r2SCAN predicts that Ti2Ta3Nb3C4 (P3m1, no. 156) ([0001] axis strained uniaxially by -0.5%) has an a of 3.107 angstrom, a c-axis lattice parameter of 19.67 angstrom, a ρ of 9.752 g cm⁻³, an average nearest-neighbor distance of 2.177 angstrom, a shortest C–neighbor distance in the first coordination shell of 2.156 angstrom and a maximum distance from C to its first-shell neighbors of 2.193 angstrom.

PBEsol gives LiH (Fm-3m, no. 225) (under biaxial strain of -2% in the (111) plane) an a of 3.923 angstrom, a ρ of 0.875 g cm⁻³, an average nearest-neighbor distance of 1.961 angstrom, a shortest H–neighbor distance in the first coordination shell of 1.961 angstrom, a maximum distance from H to its first-shell neighbors of 1.961 angstrom and a (111) out-of-plane strain of 0.191 %. When unstrained LiH (Fm-3m) is measured, a = 4.1 Å and the density is 0.78 g/cm³ (288 to 293 K).

PBEsol gives NiCu3 (R-3m) (+2% biaxial strain in the (0001) plane) an a of 2.545 angstrom, a c-axis lattice parameter of 24.22 angstrom, a ρ of 9.140 g cm⁻³, an average nearest-neighbor distance of 2.486 angstrom, a shortest Ni–neighbor distance in the first coordination shell of 2.476 angstrom and a maximum distance from Ni to its first-shell neighbors of 2.545 angstrom.

PBEsol gives thortveitite-type Cd2As2O7 (C2/m, no. 12) ([001] axis strained uniaxially by -2.4%) an a of 7.031 angstrom, a cell parameter along the b axis of 9.215 angstrom, a c-axis lattice parameter of 4.788 angstrom, a ρ of 5.318 g cm⁻³, an average nearest-neighbor distance of 1.799 angstrom and a shortest Cd–neighbor distance in the first coordination shell of 2.236 angstrom. Experimentally, Cd2As2O7 (C2/m) has a = 6.945, b = 9.037, c = 4.853 Å (X-ray diffraction, on the paper's own axes).

PBEsol gives Ga4PAs2Sb (P3m1, no. 156) an a of 4.033 angstrom, a c-axis lattice parameter of 13.31 angstrom, a ρ of 5.151 g cm⁻³ and an average nearest-neighbor distance of 2.442 angstrom.

LDA gives MnCoAs (P4/nmm) an a of 3.516 angstrom, a c-axis lattice parameter of 5.845 angstrom, a ρ of 8.679 g cm⁻³ and an average nearest-neighbor distance of 2.323 angstrom.

PBE gives a sheet of ordered In0.5Ga0.5Se an a of 3.939 angstrom, an average nearest-neighbor distance of 2.592 angstrom, a distance between the outermost atomic planes of 5.125 angstrom, a shortest In–neighbor distance in the first coordination shell of 2.643 angstrom and a maximum distance from In to its first-shell neighbors of 2.644 angstrom.

PBEsol gives W2CoB2 (Immm, no. 71) an a of 3.164 angstrom, a cell parameter along the b axis of 4.528 angstrom, a c-axis lattice parameter of 7.049 angstrom, a ρ of 14.74 g cm⁻³, an average nearest-neighbor distance of 2.093 angstrom and a shortest W–neighbor distance in the first coordination shell of 2.323 angstrom. In experiments on it, a = 3.177 Å (quoted experimental cell, on the paper's own axes).

PBE predicts that BaCaTi2O6 (Imm2, no. 44) ([100] axis strained uniaxially by -2%) has an a of 5.516 angstrom, a cell parameter along the b axis of 7.889 angstrom, a c-axis lattice parameter of 5.762 angstrom, a ρ of 4.889 g cm⁻³, an average nearest-neighbor distance of 2.018 angstrom and a shortest Ti–neighbor distance in the first coordination shell of 1.849 angstrom.

PBE predicts that MnFe2 (Cmmm, no. 65) (under biaxial strain of +1.5% in the (001) plane) has an a of 4.058 angstrom, a cell parameter along the b axis of 8.503 angstrom, a c-axis lattice parameter of 3.974 angstrom, a ρ of 8.072 g cm⁻³, an average nearest-neighbor distance of 2.429 angstrom and a shortest Mn–neighbor distance in the first coordination shell of 2.417 angstrom.

PBE+U predicts that Eu2SnO4 (P42/ncm) has an a of 5.890 angstrom and a c-axis lattice parameter of 12.45 angstrom.

PBE predicts that In4PAs2Sb (R3m) (-1.5% biaxial strain in the (0001) plane) has an a of 4.346 angstrom, a c-axis lattice parameter of 43.73 angstrom, a ρ of 5.304 g cm⁻³, an average nearest-neighbor distance of 2.653 angstrom, a shortest P–neighbor distance in the first coordination shell of 2.573 angstrom and a maximum distance from P to its first-shell neighbors of 2.632 angstrom.

PBE gives ordered Ge1.5Si1.5N4 (P-6, no. 174) an a of 7.915 angstrom, a c-axis lattice parameter of 3.026 angstrom, a ρ of 4.189 g cm⁻³, an average nearest-neighbor distance of 1.781 angstrom, a shortest Ge–neighbor distance in the first coordination shell of 1.845 angstrom and a maximum distance from Ge to its first-shell neighbors of 1.878 angstrom.

PBE gives a sheet of WS2 (uniaxial strain ε_yy = -1.5%, y in-plane and ⊥ shortest lattice vector) an a of 3.208 angstrom, a cell parameter along the b axis of 5.638 angstrom, an average nearest-neighbor distance of 2.427 angstrom, a distance between the outermost atomic planes of 3.500 angstrom, a shortest W–neighbor distance in the first coordination shell of 2.405 angstrom and a maximum distance from W to its first-shell neighbors of 2.759 angstrom.

PBE+U predicts that La3SmFe4O12 (Pm) has an a of 5.541 angstrom, a cell parameter along the b axis of 7.889 angstrom, a c-axis lattice parameter of 5.654 angstrom and a cell angle beta (conventional cell) of 90.20 °.

PBEsol gives Ti2WAl9 (P4/mmm) (-0.8% uniaxial strain along [001]) an a of 3.971 angstrom, a c-axis lattice parameter of 11.60 angstrom, a ρ of 4.743 g cm⁻³, an average nearest-neighbor distance of 2.751 angstrom, a shortest Al–neighbor distance in the first coordination shell of 2.726 angstrom and a maximum distance from Al to its first-shell neighbors of 2.814 angstrom.

PBEsol predicts that MnFeF4 (Cmmm, no. 65) has an a of 6.805 angstrom, a cell parameter along the b axis of 6.869 angstrom, a c-axis lattice parameter of 3.174 angstrom, a ρ of 4.180 g cm⁻³ and an average nearest-neighbor distance of 2.044 angstrom.

PBEsol predicts that Fe3Ni3AlSb (Amm2, no. 38) (under biaxial strain of +0.75% in the (001) plane) has an a of 4.151 angstrom, a cell parameter along the b axis of 5.160 angstrom, a c-axis lattice parameter of 9.043 angstrom, a ρ of 8.443 g cm⁻³, an average nearest-neighbor distance of 2.478 angstrom and a shortest Al–neighbor distance in the first coordination shell of 2.537 angstrom.

PBE gives zinc-blende GaN (3 GPa) an a of 4.524 angstrom, a ρ of 6.008 g cm⁻³, an average nearest-neighbor distance of 1.959 angstrom, a shortest Ga–neighbor distance in the first coordination shell of 1.959 angstrom, a maximum distance from Ga to its first-shell neighbors of 1.959 angstrom and a ΔV/V_0 of -1.685 %. In experiments on GaN (zincblende, F-43m) at ambient pressure, a = 4.5 Å (298 K) and the density is 6.08 g/cm³.

PBEsol predicts that MnFe5Ni6 (P4/mmm, no. 123) (under biaxial strain of -3% in the (001) plane) has an a of 2.385 angstrom, a c-axis lattice parameter of 21.86 angstrom, a ρ of 9.162 g cm⁻³, an average nearest-neighbor distance of 2.385 angstrom, a shortest Mn–neighbor distance in the first coordination shell of 2.385 angstrom and a maximum distance from Mn to its first-shell neighbors of 2.462 angstrom.

PBE+D3(BJ) predicts that Sn3ZnO4 (Pmm2, no. 25) (under biaxial strain of +2% in the (001) plane) has an a of 3.888 angstrom, a cell parameter along the b axis of 7.922 angstrom, a c-axis lattice parameter of 4.628 angstrom, a ρ of 5.655 g cm⁻³, an average nearest-neighbor distance of 2.136 angstrom and a shortest O–neighbor distance in the first coordination shell of 2.017 angstrom.

PBE gives AgCuAu2Sn2 (Cmcm) an a of 13.54 angstrom, a cell parameter along the b axis of 5.936 angstrom, a c-axis lattice parameter of 5.946 angstrom, a ρ of 11.15 g cm⁻³, an average nearest-neighbor distance of 2.758 angstrom and a shortest Sn–neighbor distance in the first coordination shell of 2.774 angstrom.

PBEsol gives HgGeO3 (C2/m, no. 12) an a of 14.43 angstrom, a cell parameter along the b axis of 2.993 angstrom, a c-axis lattice parameter of 5.780 angstrom, a ρ of 8.773 g cm⁻³, an average nearest-neighbor distance of 1.924 angstrom and a cell angle beta (conventional cell) of 103.0 °.

r2SCAN predicts that a sheet of WMoS3Se has an a of 3.219 angstrom, a cell parameter along the b axis of 5.567 angstrom, an average nearest-neighbor distance of 2.423 angstrom and a distance between the outermost atomic planes of 3.263 angstrom.